Calculations on VCuLi2S4 [P222] with r2SCAN yield a volume of 23 Å³/atom.

In the lab, Ga2TeSe2 (I41md) shows a volume of 28.26 Å³/atom (diffraction). With r2SCAN+rVV10, we obtain for Ga2TeSe2 [Cc] a volume of 27 Å³/atom.

With r2SCAN, we obtain for ordered Hf0.5Ti0.5O2 [P2/c] a volume of 10 Å³/atom.

Calculations on Zn2I5Cl [Pmma] with r2SCANh yield a volume of 40 Å³/atom.

Calculations on arsenic oxychloride [P212121] with r2SCAN+rVV10 yield a volume of 20 Å³/atom.

With r2SCAN+U, we obtain for Cm7Mo7O30 [R-3] a volume of 13 Å³/atom.

With r2SCAN, we obtain for tellurium diiodide [P42/mnm] a volume of 53 Å³/atom.

With r2SCAN, we obtain for magnesium silicon arsenide [C222] a volume of 23 Å³/atom.

With r2SCAN, we obtain for Ti3TaN4 [Pm-3m] a volume of 10 Å³/atom.

With r2SCAN, we obtain for RuV10TiSi4 [I-42m] a volume of 13 Å³/atom.

With r2SCAN+rVV10, we obtain for cadmium perrhenate [P-3m1] a volume of 15 Å³/atom.

Calculations on Ga3Mo2Ta7 [P42/mmc] with r2SCAN yield a volume of 17 Å³/atom.

Calculations on Al3Ca2O6 [P63mc] with HSE06 yield a volume of 18 Å³/atom.

Calculations on Sc8O6N [Fm-3m] with r2SCAN yield a volume of 12 Å³/atom.

With r2SCAN, we obtain for Al2Be2CSeS2 [P-4m2] a volume of 15 Å³/atom.

With PBE0, we obtain for cubic double perovskite strontium aluminum tantalate a volume of 12 Å³/atom.

With r2SCANh, we obtain for TiCdCu2Te4 [I-42m] a volume of 29 Å³/atom.

With r2SCAN+U, we obtain for LuCu6Ta7O22 [R-3] a volume of 12 Å³/atom.

With r2SCAN, we obtain for In3HgC2 [Pmma] a volume of 22 Å³/atom.

With r2SCAN, we obtain for AlCo3O6 [R3] a volume of 8 Å³/atom.

Calculations on Bi6Mo2TeO18 [P-1] (no spin) with r2SCAN yield a volume of 13 Å³/atom.

With r2SCAN, we obtain for Be2GeO4 [P21/c] a volume of 9 Å³/atom.

Calculations on RhCo2S4 [Imma] with r2SCAN yield a volume of 16 Å³/atom.

With r2SCAN, we obtain for CaTi3N4 [R-3m] a volume of 10 Å³/atom.

With r2SCAN+rVV10, we obtain for Sc15Os5C19 [Cm] a volume of 12 Å³/atom.

Calculations on Mg2Ga2C5N10 [P-1] with r2SCANh yield a volume of 11 Å³/atom.

With HSE06, we obtain for Ti2HfO6 [P42/mnm] a volume of 11 Å³/atom.

With r2SCAN, we obtain for Ge4Mo3N9 [Pm] a volume of 11 Å³/atom.

Calculations on Mg3As2I12 [P2/m] with HSE06 yield a volume of 40 Å³/atom.

With r2SCAN, we obtain for Ru3Ge4Sb3 [Im-3m] a volume of 18 Å³/atom.

With r2SCAN, we obtain for Sn3MgSb3As [P4mm] a volume of 29 Å³/atom.

With HSE06, we obtain for silicon diselenide [Ibam] a volume of 36 Å³/atom.